Computed values

| Formula | Space group | Case | experimental value | Theory | Remark | Result |
|---|---|---|---|---|---|---|
| scheelite strontium tungstate | - | ε_biax = -3% in the (001) plane | - | DFT (PBEsol) | - | calculated Eg (direct) 4.415 eV |
| InGaP2 | Pmc21 | Pm order with 67% unlike pairs | - | hybrid DFT (HSE06) | doubtful: it includes the strain energy of another functional's geometry | relative energy vs. P3m1 ordering -21.88 meV per atom |
| AgAuClI | Pmm2 | - | - | PBE+D3(BJ) | - | unit-cell parameter a 4.021 Å; cell length b 4.384 Å; lattice constant c 5.798 Å; density 7.590 g/cm³; mean NN distance 2.674 Å |
| CuAu-ordered Ga2AsSb | P-4m2, tetragonal | ε_biax = +1.2% in the (001) plane | - | MACE-MPA-0 (machine-learned potential) | without LO-TO splitting | top zone-centre optical mode 222 1/cm |
| HfZrTi2O8 | Pmmm | -2% biaxial strain in the (001) plane | - | HSEsol | - | calculated Eg (direct) 3.411 eV |
| Si3C | R3m, rhombohedral | under uniaxial strain of -1% in the [0001] direction | - | GFN1-xTB (tight binding) | doubtful: it relaxed to a cell whose proportions differ from the given one's by over 8%; without LO-TO splitting | top zone-centre optical mode 650 1/cm |
| TaNb3As2P2 | Cm, monoclinic | - | - | PET-OMat-S (machine-learned potential) | - | min. optical phonon freq. at Γ (imag. as negative) 121.2 1/cm |
| B2 TiCu | - | - | TiCu (P4/mmm): volume 14.08 Å³/atom (diffraction) | DFT-LDA | - | cell volume per atom 13.5 Å³/atom |